Relaxed structures from a DFT study of interstitial Cr in As2Te3 (C2/m)

They can include metastable forms and reference structures, such as a clean host or a free molecule. Learned potentials proposed many of the starting structures, and made any amorphous part.

A periodic cell (As20CrTe30, charge +3, net moment 3 μB), relaxed in HSE06:
51
Lattice="-0.8559 0 9.9521 7.3066 -10.0542 0.0239 7.3066 10.0542 0.0239" pbc="T T T"
Te 5.29 -2.009 0.294
Te 12.808 0.067 0.298
Te 5.499 5.966 0.278
Te 5.339 -5.867 0.365
Te 5.342 1.848 0.369
As 10.431 -4.33 1.348
As 10.436 0.307 1.349
As 2.78 1.9 1.317
As 10.086 4.132 1.34
As 2.799 -2.008 1.415
Cr 9.364 -2.012 1.961
Te 7.4 -8.033 2.606
Te 7.406 4.008 2.608
Te 7.391 8.04 2.683
Te 7.573 -3.769 3.15
Te 7.58 -0.25 3.156
Te 3.613 4.068 3.328
Te 3.5 -4.043 3.371
Te 3.494 0.023 3.375
Te 10.93 1.965 3.35
Te 11.429 -2.012 3.748
As 1.011 0.034 4.128
As 8.442 -6.07 4.155
As 8.457 2.05 4.161
As 8.325 5.995 4.153
As 9.003 -2.006 4.893
As 5.243 -6.023 5.748
As 5.124 -2.011 5.677
As 12.54 -0.025 5.79
As 5.253 2.003 5.754
As 5.236 6.059 5.769
Te 2.671 -2.009 6.578
Te 2.785 2.073 6.561
Te 10.084 3.959 6.591
Te 10.074 -4.053 6.691
Te 10.07 0.03 6.689
Te 6.168 -3.971 7.193
Te 6.175 -0.054 7.195
Te 6.209 -7.97 7.297
Te 6.217 3.95 7.304
Te 6.173 8.044 7.3
As 10.66 -2.014 8.435
As 3.504 -3.938 8.493
As 3.506 -0.08 8.491
As 3.725 3.804 8.637
As 11.033 2.227 8.664
Te 8.093 -2.016 9.284
Te 8.402 -6.004 9.647
Te 1.001 -0.019 9.588
Te 8.404 1.981 9.649
Te 8.306 6.051 9.615

A periodic cell (As20CrTe30, charge +2, net moment 4 μB), relaxed in HSE06 with forces of up to 0.14 eV/Å left:
51
Lattice="-0.8559 0 9.9521 7.3066 -10.0542 0.0239 7.3066 10.0542 0.0239" pbc="T T T"
Cr 7.311 -3.78 0.039
Te 5.502 -5.971 0.262
Te 5.314 2.072 0.347
Te 12.677 -0.019 0.387
Te 5.321 5.974 0.391
Te 5.399 -1.776 0.498
As 10.096 -0.041 1.296
As 2.8 -2.07 1.361
As 10.331 4.217 1.4
As 2.866 1.801 1.45
As 10.133 -4.195 1.707
Te 7.547 0.212 2.75
Te 7.465 -3.972 2.785
Te 7.648 4.034 2.811
Te 7.507 7.97 2.75
Te 7.54 -8.098 3.003
Te 3.743 -3.92 3.327
Te 10.893 -1.972 3.417
Te 3.629 -0.037 3.355
Te 3.779 3.998 3.361
Te 11.205 2.039 3.532
As 8.405 -1.9 4.138
As 1.188 -0.14 4.279
As 8.651 2.078 4.294
As 8.597 6.051 4.273
As 8.822 -6.428 4.636
As 4.94 -6.428 5.369
As 12.56 -0.139 5.718
As 5.121 2.07 5.708
As 5.155 6.049 5.724
As 5.375 -1.899 5.876
Te 2.565 2.037 6.462
Te 2.882 -1.972 6.577
Te 10.119 -0.034 6.646
Te 9.981 4.005 6.637
Te 10.011 -3.932 6.671
Te 6.217 -8.101 6.996
Te 6.299 -3.976 7.238
Te 6.12 4.032 7.182
Te 6.217 0.212 7.271
Te 6.235 7.968 7.254
As 3.629 -4.184 8.293
As 10.879 1.793 8.546
As 10.948 -2.086 8.635
As 3.445 4.19 8.609
As 3.648 -0.035 8.7
Te 8.337 -1.781 9.494
Te 1.066 -0.012 9.609
Te 8.438 5.979 9.608
Te 8.274 -5.988 9.739
Te 8.443 2.071 9.656

A periodic cell (As20CrTe30, charge +1, net moment 5 μB), relaxed in HSE06:
51
Lattice="-0.8559 0 9.9521 7.3066 -10.0542 0.0239 7.3066 10.0542 0.0239" pbc="T T T"
Te 5.411 -6.087 0.361
Te 5.383 -1.894 0.404
Te 12.667 0.001 0.378
Te 5.366 2.03 0.355
Te 5.364 6.014 0.385
As 2.855 -2.028 1.378
As 10.15 -0.008 1.402
As 2.891 1.919 1.438
As 10.228 -4.082 1.531
As 10.257 4.051 1.5
Te 7.468 -8.047 2.75
Te 7.476 0.059 2.708
Te 7.526 4.04 2.728
Te 7.47 8.023 2.694
Te 7.452 -4.042 2.864
Te 3.642 -3.983 3.38
Te 10.914 -2.002 3.415
Te 3.586 0.003 3.405
Te 3.653 4.03 3.368
Te 10.973 2.059 3.465
As 8.454 -1.946 4.208
As 1.108 -0.035 4.177
As 8.487 2.033 4.218
As 8.476 6.052 4.209
As 8.521 -6.11 4.268
As 5.168 -6.13 5.678
As 5.322 -1.939 5.795
As 12.6 -0.046 5.807
As 5.311 2.029 5.816
As 5.297 6.039 5.804
Te 10.132 -4 6.628
Te 2.86 -1.99 6.592
Te 10.131 -0.011 6.62
Te 2.828 2.053 6.571
Te 10.06 4.039 6.655
Te 6.342 -4.06 7.048
Te 6.253 -8.05 7.195
Te 6.304 0.048 7.324
Te 6.259 4.04 7.302
Te 6.283 8.028 7.297
As 3.525 -4.084 8.462
As 3.531 4.037 8.534
As 10.928 -2.07 8.631
As 3.613 0.025 8.585
As 10.852 1.891 8.56
Te 8.352 -6.062 9.645
Te 8.392 -1.944 9.633
Te 1.096 0.011 9.616
Te 8.419 6.02 9.639
Te 8.392 2.021 9.67
Cr 6.393 -3.976 9.923

A periodic cell (As20CrTe30, net moment 4 μB), relaxed in HSE06:
51
Lattice="-0.8559 0 9.9521 7.3066 -10.0542 0.0239 7.3066 10.0542 0.0239" pbc="T T T"
Te 5.376 -6.066 0.335
Te 5.58 -2.041 0.292
Te 12.769 0.087 0.286
Te 5.377 2.075 0.346
Te 5.182 6.06 0.369
As 9.914 -3.95 1.153
As 10.131 3.967 1.276
As 2.915 1.867 1.427
As 3.046 -2.175 1.558
As 10.456 -0.021 1.675
Te 7.582 0.066 2.685
Te 7.537 4.026 2.789
Te 7.849 7.973 2.78
Te 7.172 -4.007 2.853
Te 7.636 -8.233 3.052
Te 11.673 -1.848 3.24
Te 3.953 0.018 3.328
Te 3.79 -4.063 3.459
Te 11.036 2.051 3.456
Te 3.715 4.069 3.485
Cr 9.707 -3.561 3.84
As 8.522 2.005 4.221
As 7.794 -1.987 4.342
As 8.626 5.922 4.323
As 1.535 -0.144 4.353
As 8.764 -6.477 4.705
As 12.332 -0.061 5.504
As 5.18 -1.998 5.683
As 5.019 2.071 5.656
As 5.097 6.023 5.742
As 5.33 -6.016 5.768
Te 9.928 -3.926 6.635
Te 9.973 0.023 6.639
Te 2.504 1.967 6.575
Te 10.144 4.065 6.593
Te 2.708 -2.014 6.737
Te 6.153 8.111 7.029
Te 6.134 0.108 7.078
Te 6.243 -8.05 7.168
Te 6.273 -3.945 7.189
Te 6.103 4.013 7.183
As 10.838 -1.847 8.52
As 10.891 2.007 8.541
As 3.682 -4.072 8.573
As 3.593 -0.274 8.645
As 3.543 4.022 8.703
Te 8.373 -1.818 9.617
Te 8.389 2.047 9.625
Te 8.291 -6.103 9.672
Te 1.115 -0.069 9.741
Te 8.471 6.069 9.708

A periodic cell (As20CrTe30, charge -1, net moment 3 μB), relaxed in HSE06:
51
Lattice="-0.8559 0 9.9521 7.3066 -10.0542 0.0239 7.3066 10.0542 0.0239" pbc="T T T"
Te 5.373 -6.064 0.348
Te 12.765 0.071 0.348
Te 5.448 2.019 0.334
Te 5.473 -1.973 0.351
Te 5.327 6.021 0.367
As 10.081 -4.026 1.143
As 10.138 3.995 1.282
As 2.982 -2.055 1.474
As 2.962 1.917 1.462
As 10.417 -0.112 1.755
Te 6.955 -3.901 2.676
Te 7.578 0.044 2.727
Te 7.478 3.996 2.711
Te 7.6 8.097 2.657
Te 7.648 -8.003 2.838
Te 3.788 -0.003 3.346
Te 11.291 -1.954 3.424
Te 11.02 2.034 3.443
Te 3.604 -4.011 3.471
Te 3.861 3.925 3.549
Cr 9.444 -3.892 3.764
As 1.306 -0.033 4.19
As 8.525 2.038 4.226
As 8.417 6.041 4.171
As 7.711 -2.078 4.311
As 8.757 -6.268 4.528
As 12.441 -0.008 5.658
As 5.4 -6.049 5.792
As 5.234 -2.032 5.809
As 5.185 2.046 5.793
As 5.228 6.004 5.76
Te 10.041 -3.962 6.54
Te 10.216 4.059 6.572
Te 2.725 -1.989 6.719
Te 10.026 0.002 6.683
Te 2.754 1.941 6.703
Te 6.226 8.094 7.114
Te 6.281 -8.119 7.201
Te 6.247 4.048 7.242
Te 6.35 -4.009 7.257
Te 6.24 -0.049 7.258
As 3.547 -0.071 8.528
As 10.814 2.021 8.486
As 3.707 -3.997 8.641
As 10.944 -1.854 8.644
As 3.629 3.933 8.624
Te 8.396 -6.117 9.632
Te 8.367 2.064 9.58
Te 8.434 -1.921 9.681
Te 1.096 0.022 9.677
Te 8.467 6.069 9.661

A periodic cell (As20CrTe30, charge -2, net moment 4 μB), relaxed in HSE06:
51
Lattice="-0.8559 0 9.9521 7.3066 -10.0542 0.0239 7.3066 10.0542 0.0239" pbc="T T T"
Te 5.562 -2.119 0.294
Te 5.406 2.1 0.28
Te 5.47 -6.128 0.425
Te 5.099 6.113 0.436
Te 12.57 -0.037 0.464
Cr 7.872 -3.657 0.712
As 3.043 -2.161 1.309
As 10.01 0.129 1.271
As 2.92 1.803 1.337
As 10.273 4.014 1.404
As 9.993 -3.956 1.952
Te 7.216 0.172 2.424
Te 7.41 4.16 2.58
Te 7.569 7.902 2.64
Te 7.518 -8.341 2.701
Te 3.683 -4.136 3.392
Te 7.503 -4.103 3.412
Te 3.728 -0.137 3.374
Te 10.696 1.979 3.385
Te 10.587 -1.84 3.456
Te 3.639 3.919 3.587
As 8.176 2.056 3.99
As 1.239 -0.224 4.131
As 8.115 -1.474 4.188
As 8.502 5.97 4.157
As 8.444 -6.533 4.304
As 4.885 2.244 5.414
As 5.456 -1.948 5.806
As 5.165 6.172 5.753
As 5.575 -6.167 5.917
As 12.79 -0.047 5.954
Te 10.283 0.032 6.544
Te 2.996 -2.088 6.619
Te 10.373 3.948 6.568
Te 10.003 -3.942 6.652
Te 2.649 1.905 6.66
Te 6.092 4.063 6.969
Te 6.261 0.138 7.06
Te 6.438 -4.092 7.33
Te 6.307 7.943 7.389
Te 6.414 -8.161 7.499
As 3.731 -4.046 8.444
As 3.83 0.176 8.41
As 10.771 -2.019 8.602
As 10.975 1.986 8.593
As 3.393 4.229 8.659
Te 8.2 -1.685 9.273
Te 8.417 2.135 9.499
Te 8.534 5.993 9.52
Te 1.235 -0.11 9.602
Te 8.259 -6.162 9.726

A periodic cell (As20CrTe30, charge +4), relaxed in HSE06:
51
Lattice="-0.8559 0 9.9521 7.3066 -10.0542 0.0239 7.3066 10.0542 0.0239" pbc="T T T"
Te 5.302 -5.952 0.336
Te 5.236 -2.013 0.256
Te 5.302 1.93 0.337
Te 5.546 6 0.332
Te 12.855 0.038 0.354
As 2.749 -2.013 1.399
As 2.772 1.968 1.39
As 10.076 4.064 1.407
As 10.498 -4.146 1.465
As 10.498 0.128 1.456
Cr 9.414 -2.008 2.213
Te 7.372 -3.935 2.527
Te 7.374 -0.081 2.522
Te 7.377 -8.021 2.629
Te 7.377 3.996 2.619
Te 7.352 8.042 2.67
Te 3.478 -4.066 3.334
Te 3.484 0.037 3.335
Te 10.822 1.909 3.445
Te 3.516 4.127 3.429
Te 11.038 -1.997 3.949
As 8.301 -5.975 4.095
As 1.008 0.014 4.127
As 8.301 1.955 4.091
As 8.309 6.01 4.148
As 7.963 -2.006 4.183
As 5.137 -2.008 5.736
As 5.329 -6.032 5.812
As 5.334 2.012 5.817
As 12.918 0.031 5.996
As 5.604 5.998 5.976
Te 10.356 -3.955 6.529
Te 10.356 -0.084 6.506
Te 2.845 2.129 6.537
Te 2.657 -2.009 6.579
Te 10.147 3.9 6.56
Te 6.198 -3.951 7.238
Te 6.2 -0.072 7.243
Te 6.352 -7.919 7.449
Te 6.353 3.894 7.458
Te 6.43 8.041 7.521
As 3.486 -3.981 8.477
As 10.805 -2.016 8.488
As 3.491 -0.039 8.483
As 10.98 2.135 8.629
As 3.672 3.904 8.605
Te 8.245 -2.017 9.5
Te 0.996 0.041 9.625
Te 8.298 5.993 9.644
Te 8.436 -5.822 9.697
Te 8.435 1.807 9.688

A periodic cell (As20CrTe30, charge +4), relaxed in HSE06:
51
Lattice="-0.8559 0 9.9521 7.3066 -10.0542 0.0239 7.3066 10.0542 0.0239" pbc="T T T"
Te 5.244 -2.011 0.241
Te 5.324 -5.945 0.342
Te 5.324 1.926 0.345
Te 5.543 5.991 0.338
Te 12.856 0.043 0.361
As 10.483 -4.239 1.414
As 2.753 -2.012 1.44
As 10.486 0.219 1.41
As 2.792 1.967 1.382
As 10.101 4.063 1.4
Cr 9.346 -2.009 2.151
Te 7.307 -3.95 2.529
Te 7.308 -0.069 2.525
Te 7.383 -8.029 2.637
Te 7.381 4.006 2.628
Te 7.41 8.043 2.688
Te 3.515 -4.058 3.349
Te 3.514 0.033 3.351
Te 3.499 4.13 3.432
Te 10.809 1.9 3.456
As 8.276 -5.974 4.1
Te 11.06 -2.011 4.145
As 1.039 0.023 4.146
As 8.278 1.955 4.095
As 7.854 -2.008 4.205
As 8.344 6.003 4.164
As 5.122 -2.009 5.733
As 5.341 -6.041 5.798
As 5.345 2.02 5.804
As 12.916 0.017 5.979
As 5.612 6.016 5.958
Te 2.845 2.15 6.503
Te 10.151 3.883 6.534
Te 10.367 -3.983 6.562
Te 2.649 -2.011 6.61
Te 10.368 -0.037 6.564
Te 6.201 -3.96 7.229
Te 6.207 -0.061 7.232
Te 6.354 -7.919 7.441
Te 6.356 3.897 7.447
Te 6.439 8.043 7.519
As 3.496 -3.968 8.494
As 10.825 -2.012 8.507
As 3.499 -0.049 8.498
As 10.979 2.139 8.578
As 3.669 3.89 8.557
Te 8.236 -2.016 9.404
Te 1.004 0.027 9.646
Te 8.43 1.874 9.648
Te 8.429 -5.898 9.657
Te 8.312 6.006 9.666

A periodic cell (As20CrTe30, charge -4), relaxed in HSE06 with forces of up to 0.10 eV/Å left:
51
Lattice="-0.8559 0 9.9521 7.3066 -10.0542 0.0239 7.3066 10.0542 0.0239" pbc="T T T"
Te 5.391 -6.079 0.364
Te 5.451 -2.087 0.425
Te 5.497 2.017 0.363
Te 5.617 6.136 0.447
Te 12.815 -0.106 0.49
Cr 10.875 -2.154 0.773
As 2.955 -2.107 1.268
As 2.964 1.884 1.358
As 9.987 -4.139 1.563
As 10.217 -0.065 1.626
As 10.08 3.93 1.563
Te 7.606 -8.072 2.734
Te 7.517 4.035 2.661
Te 7.443 8.056 2.723
Te 7.63 -3.976 2.876
Te 7.733 -0.017 2.982
Te 3.568 -3.957 3.381
Te 3.694 -0.01 3.357
Te 11.19 -2.039 3.467
Te 11.192 2.184 3.476
Te 3.789 4 3.485
As 1.23 -0.065 4.162
As 8.396 6.002 4.157
As 8.68 -6.215 4.312
As 8.69 -2.044 4.432
As 8.887 1.9 4.557
As 4.981 2.226 5.546
As 5.04 -6.034 5.579
As 12.394 0.054 5.63
As 5.142 6.105 5.745
As 5.496 -2.054 5.822
Te 9.853 0.144 6.417
Te 2.993 -1.987 6.581
Te 9.987 -4.057 6.67
Te 2.697 1.997 6.702
Te 9.99 4.102 6.672
Te 6.182 -7.987 7.031
Te 6.319 0.152 7.098
Te 6.207 4.048 7.134
Te 6.388 -4.129 7.229
Te 6.037 8.16 7.166
As 10.327 -1.985 8.402
As 3.716 0.079 8.386
As 3.671 -4.092 8.51
As 10.956 1.914 8.896
As 3.768 4.176 8.904
Te 7.846 -1.922 9.205
Te 1.206 0.053 9.527
Te 8.481 6.058 9.52
Te 8.419 -5.959 9.692
Te 8.394 1.89 9.783

A periodic cell (As20CrTe30, charge -4, net moment 2 μB), relaxed in HSE06:
51
Lattice="-0.8559 0 9.9521 7.3066 -10.0542 0.0239 7.3066 10.0542 0.0239" pbc="T T T"
Te 5.434 -6.117 0.416
Te 5.488 -2.023 0.403
Te 12.651 -0.058 0.449
Te 5.503 1.997 0.393
Te 5.462 5.974 0.614
Cr 10.833 -2.174 0.801
As 2.969 -2.004 1.154
As 3 1.811 1.42
As 10.212 0.215 1.514
As 10.22 4.064 1.534
As 9.79 -4.277 1.635
Te 7.465 7.981 2.64
Te 7.622 -8.288 2.785
Te 7.537 3.982 2.758
Te 7.48 -3.901 2.89
Te 7.643 0.32 3.002
Te 3.603 -3.994 3.433
Te 3.735 -0.068 3.402
Te 10.999 -1.996 3.51
Te 11.278 2.18 3.49
Te 3.61 3.996 3.531
As 8.402 6.013 4.139
As 8.485 -1.871 4.233
As 1.256 -0.264 4.17
As 8.512 -6.436 4.34
As 8.908 2.111 4.567
As 5.154 -6.123 5.596
As 5.007 2.431 5.569
As 12.447 0.021 5.698
As 5.196 6.183 5.832
As 5.652 -2.235 5.889
Te 9.915 0.203 6.418
Te 10.008 -4.123 6.609
Te 3.136 -2.078 6.552
Te 2.711 2.001 6.694
Te 10.106 4.073 6.747
Te 6.248 0.156 6.821
Te 6.212 -8.038 7.077
Te 6.203 4.123 7.176
Te 6.052 8.183 7.298
Te 6.458 -4.289 7.365
As 10.29 -2.061 8.283
As 3.846 0.084 8.27
As 3.886 -4.031 8.63
As 10.86 2.059 8.614
As 3.692 4.109 8.913
Te 7.863 -1.843 9.144
Te 1.229 0.034 9.492
Te 8.566 6.025 9.543
Te 8.367 -6.085 9.735
Te 8.387 2.009 9.662

A periodic cell (As20CrTe30, charge +4, net moment 4 μB), relaxed in HSE06:
51
Lattice="-0.8559 0 9.9521 7.3066 -10.0542 0.0239 7.3066 10.0542 0.0239" pbc="T T T"
Cr 7.308 -4.021 0.023
Te 5.414 -6.004 0.275
Te 5.431 -2.02 0.29
Te 5.384 2.001 0.343
Te 12.693 0.029 0.361
Te 5.413 6.043 0.35
As 2.871 -2.087 1.42
As 10.318 -4.009 1.53
As 10.206 0.132 1.482
As 2.897 1.866 1.459
As 10.164 4.086 1.47
Te 7.493 -8.096 2.69
Te 7.494 0.04 2.698
Te 7.563 4.021 2.7
Te 7.562 8.027 2.683
Te 7.392 -4.03 2.788
Te 3.626 -4.024 3.364
Te 3.628 -0.009 3.366
Te 10.944 2.007 3.401
Te 3.64 3.976 3.423
Te 10.943 -2.002 3.45
As 8.472 -6.114 4.168
As 8.464 -1.945 4.175
As 1.148 -0.025 4.19
As 8.464 2.017 4.226
As 8.482 6.034 4.239
As 5.292 -6.1 5.825
As 5.284 -1.931 5.831
As 12.604 -0.007 5.803
As 5.3 2.037 5.784
As 5.28 6.032 5.763
Te 10.136 -4.018 6.641
Te 2.809 -1.967 6.554
Te 10.125 0.003 6.626
Te 2.82 2.019 6.612
Te 10.12 4.01 6.578
Te 6.367 -4.014 7.211
Te 6.267 -8.082 7.305
Te 6.265 0.053 7.309
Te 6.195 4.036 7.317
Te 6.198 8.042 7.306
As 3.439 -4.033 8.471
As 3.559 0.144 8.519
As 10.859 1.879 8.544
As 10.905 -2.074 8.561
As 3.576 4.099 8.554
Te 1.069 0.008 9.635
Te 8.327 -6.022 9.709
Te 8.347 -2.039 9.727
Te 8.373 1.98 9.666
Te 8.345 6.019 9.652

A periodic cell (As20CrTe30, charge -2), relaxed in HSE06:
51
Lattice="-0.8559 0 9.9521 7.3066 -10.0542 0.0239 7.3066 10.0542 0.0239" pbc="T T T"
Te 5.424 -6.056 0.319
Te 5.529 -1.998 0.294
Te 12.727 0.036 0.317
Te 5.395 2.012 0.364
Te 5.091 6.038 0.567
As 10.235 4.034 1.293
As 9.877 -3.981 1.358
As 2.988 -2.078 1.422
As 10.248 0.181 1.491
As 2.908 1.853 1.483
Te 7.648 8.133 2.549
Te 7.458 4.018 2.598
Te 7.546 0.058 2.767
Te 7.623 -7.993 2.855
Te 6.936 -3.875 2.854
Te 3.741 -0.006 3.359
Te 10.956 2.006 3.402
Te 3.533 -4.025 3.506
Te 11.474 -2.145 3.474
Te 3.959 3.923 3.629
Cr 9.502 -3.88 3.69
As 8.317 6.053 4.105
As 1.25 0.001 4.19
As 8.451 2.09 4.175
As 8.045 -2.127 4.358
As 8.817 -6.054 4.485
As 12.23 -0.466 5.394
As 5.602 -6.059 5.821
As 5.512 -1.974 5.813
As 5.031 2.185 5.789
As 5.199 5.952 5.757
Te 9.957 -3.959 6.43
Te 10.372 4.012 6.501
Te 2.926 -1.98 6.625
Te 9.985 -0.065 6.69
Te 2.621 2 6.79
Te 6.155 8.012 7.143
Te 6.355 -8.083 7.322
Te 6.445 -3.998 7.288
Te 6.322 0.038 7.321
Te 6.142 4.007 7.357
As 11.094 2.035 8.427
As 3.774 -3.954 8.539
As 3.632 -0.08 8.506
As 10.801 -1.874 8.63
As 3.5 3.933 8.749
Te 8.503 6.049 9.582
Te 8.272 -1.949 9.653
Te 1.129 -0.029 9.677
Te 8.451 2.014 9.654
Te 8.259 -6.04 9.785

A periodic cell (As20CrTe30, charge -2, net moment 2 μB), relaxed in HSE06:
51
Lattice="-0.8559 0 9.9521 7.3066 -10.0542 0.0239 7.3066 10.0542 0.0239" pbc="T T T"
Te 12.82 0.077 0.347
Te 5.383 6.046 0.349
Te 5.387 -6.067 0.355
Te 5.488 -1.993 0.408
Te 5.46 2.016 0.408
As 10.132 -3.99 1.061
As 10.124 3.98 1.29
As 2.969 -2.043 1.537
As 2.96 1.968 1.454
As 10.413 0.05 1.582
Te 6.999 -3.999 2.633
Te 7.511 -0.028 2.723
Te 7.452 4.04 2.692
Te 7.603 8.182 2.671
Te 7.601 -7.901 2.857
Te 11.351 -1.948 3.416
Te 3.748 0.037 3.39
Te 3.559 -4.007 3.519
Te 10.943 2.03 3.472
Te 3.832 3.965 3.607
Cr 9.443 -3.878 3.808
As 8.412 1.995 4.144
As 8.357 6.081 4.147
As 1.252 0.059 4.185
As 7.636 -2.172 4.302
As 8.722 -6.23 4.582
As 12.209 -0.265 5.315
As 5.193 -2.058 5.797
As 5.172 1.992 5.828
As 5.277 5.914 5.774
As 5.483 -6.024 5.864
Te 10.108 -3.967 6.613
Te 10.284 4.056 6.592
Te 10.008 -0.008 6.689
Te 2.701 -1.979 6.784
Te 2.743 1.949 6.768
Te 6.202 8.111 6.966
Te 6.29 -8.091 7.223
Te 6.212 -0.063 7.234
Te 6.349 -3.933 7.306
Te 6.289 3.959 7.291
As 10.99 -1.861 8.508
As 11.044 2.021 8.472
As 3.548 -0.102 8.583
As 3.695 3.905 8.646
As 3.702 -3.991 8.682
Te 8.424 -6.07 9.61
Te 8.477 -1.891 9.591
Te 1.093 0.032 9.73
Te 8.452 1.966 9.661
Te 8.444 6.076 9.685

A periodic cell (As20CrTe30, charge -2, net moment 2 μB), relaxed in HSE06:
51
Lattice="-0.8559 0 9.9521 7.3066 -10.0542 0.0239 7.3066 10.0542 0.0239" pbc="T T T"
Te 5.344 2.042 0.343
Te 5.509 -6.031 0.43
Cr 7.967 -3.983 0.431
Te 5.513 -2.03 0.388
Te 12.651 -0.029 0.391
Te 5.088 6.049 0.353
As 2.993 -2.114 1.333
As 10.288 4.094 1.347
As 10.154 0.206 1.381
As 2.86 1.811 1.379
As 10.072 -4.02 1.704
Te 7.439 0.12 2.743
Te 7.43 4.081 2.659
Te 7.473 7.979 2.7
Te 7.489 -8.202 2.82
Te 7.399 -3.997 3.202
Te 3.629 -4.037 3.439
Te 3.673 -0.09 3.395
Te 10.896 2.078 3.425
Te 10.955 -1.964 3.47
Te 3.658 3.978 3.464
As 1.205 -0.148 4.197
As 8.411 2.124 4.168
As 8.439 6.007 4.167
As 8.513 -6.289 4.342
As 8.478 -1.776 4.3
As 12.322 -0.229 5.505
As 4.963 2.244 5.476
As 5.051 6.039 5.71
As 5.581 -6.129 5.935
As 5.516 -1.908 5.89
Te 3.034 -2.046 6.612
Te 10.027 0.078 6.639
Te 2.653 1.938 6.604
Te 10.386 4.027 6.608
Te 9.895 -4.009 6.663
Te 6.094 4.04 7.089
Te 6.115 8.029 7.097
Te 6.306 -8.247 7.249
Te 6.248 0.21 7.173
Te 6.447 -4.019 7.466
As 3.765 -4.023 8.513
As 3.713 0.08 8.475
As 11.07 1.938 8.521
As 10.679 -2.014 8.563
As 3.385 4.066 8.592
Te 8.193 -6.357 9.533
Te 8.172 -1.649 9.456
Te 8.515 6.029 9.527
Te 1.149 -0.096 9.602
Te 8.468 2.11 9.598

A periodic cell (As20CrTe30, charge +1, net moment 1 μB), relaxed in HSE06:
51
Lattice="-0.8559 0 9.9521 7.3066 -10.0542 0.0239 7.3066 10.0542 0.0239" pbc="T T T"
Te 5.389 -6.057 0.34
Te 5.428 -2.031 0.365
Te 12.755 0.075 0.352
Te 5.415 1.988 0.36
Te 5.351 6.047 0.392
As 10.133 -3.964 1.102
As 2.928 -2.097 1.438
As 10.184 4.017 1.378
As 10.3 0.033 1.544
As 2.901 1.855 1.465
Te 7.052 -3.947 2.728
Te 7.533 0.031 2.681
Te 7.488 3.993 2.709
Te 7.524 8.031 2.682
Te 7.615 -8.009 2.832
Te 3.7 0.001 3.369
Te 10.975 1.99 3.421
Te 3.6 -4.027 3.455
Te 11.294 -1.855 3.469
Te 3.861 3.939 3.521
Cr 9.625 -3.856 3.623
As 1.205 -0.052 4.188
As 8.48 2.009 4.202
As 8.412 6.015 4.207
As 7.837 -2.074 4.278
As 8.77 -6.24 4.5
As 5.343 -6.045 5.774
As 5.246 -2.004 5.788
As 12.601 -0.004 5.786
As 5.178 2.039 5.826
As 5.287 6.005 5.762
Te 10.061 -3.947 6.391
Te 10.169 4.028 6.582
Te 2.746 -1.991 6.681
Te 10.127 -0.013 6.659
Te 2.743 1.968 6.762
Te 6.305 -4.01 7.212
Te 6.252 8.039 7.245
Te 6.291 -8.031 7.289
Te 6.236 -0.029 7.289
Te 6.218 4.029 7.289
As 10.864 2.059 8.529
As 3.67 -4.017 8.586
As 10.968 -1.817 8.6
As 3.559 -0.091 8.554
As 3.612 3.878 8.652
Te 8.409 -1.926 9.617
Te 8.4 2.042 9.642
Te 8.379 -6.031 9.692
Te 1.077 -0.022 9.668
Te 8.447 6.025 9.674

A periodic cell (As20CrTe30, charge +1, net moment 3 μB), relaxed in HSE06 with forces of up to 0.15 eV/Å left:
51
Lattice="-0.8559 0 9.9521 7.3066 -10.0542 0.0239 7.3066 10.0542 0.0239" pbc="T T T"
Te 5.447 1.967 0.335
Te 5.432 -5.989 0.395
Te 5.431 -2.059 0.441
Te 12.643 0.051 0.427
Te 5.308 6.007 0.375
As 10.103 -4.078 1.106
As 2.9 -2.094 1.358
As 2.937 1.748 1.403
As 10.23 4.126 1.4
As 10.134 0.2 1.465
Te 7.56 -8.075 2.605
Te 7.438 4.119 2.636
Te 7.349 8.029 2.579
Te 7.405 0.319 2.686
Te 7.17 -3.609 3.062
Te 3.55 -0.076 3.381
Te 10.917 2.044 3.387
Te 3.503 -3.984 3.486
Cr 9.659 -4.297 3.622
Te 10.791 -1.833 3.565
Te 3.961 3.641 3.56
As 1.018 -0.077 4.055
As 8.427 2.218 4.186
As 8.296 6.107 4.151
As 8.235 -1.597 4.283
As 8.759 -6.532 4.366
As 5.232 6.023 5.749
As 5.501 -6.052 5.806
As 12.539 -0.015 5.845
As 5.291 2.004 5.846
As 5.49 -1.994 5.899
Te 10.027 -4.079 6.408
Te 2.983 -1.999 6.575
Te 10.309 4.036 6.563
Te 10.088 0.043 6.775
Te 2.85 1.876 6.766
Te 6.313 -8.098 7.324
Te 6.436 -4.055 7.322
Te 6.237 4.057 7.254
Te 6.173 8.022 7.297
Te 6.353 -0.025 7.461
As 10.895 2.108 8.543
As 3.744 -4.012 8.583
As 3.687 -0.102 8.56
As 3.582 3.833 8.563
As 10.883 -1.857 8.68
Te 8.376 -6.121 9.609
Te 1.137 -0.077 9.562
Te 8.388 2.148 9.584
Te 8.499 6.028 9.563
Te 8.329 -2.02 9.703
